At the PBE+D3 level, gamma-silicon nitride [Fd-3m] shows a computed largest spacing between adjacent energy levels near the Fermi level of 3.325 eV and a computed electronic gap between occupied and empty levels of 3.325 eV. In experiments on it, the band gap is 5.05 eV.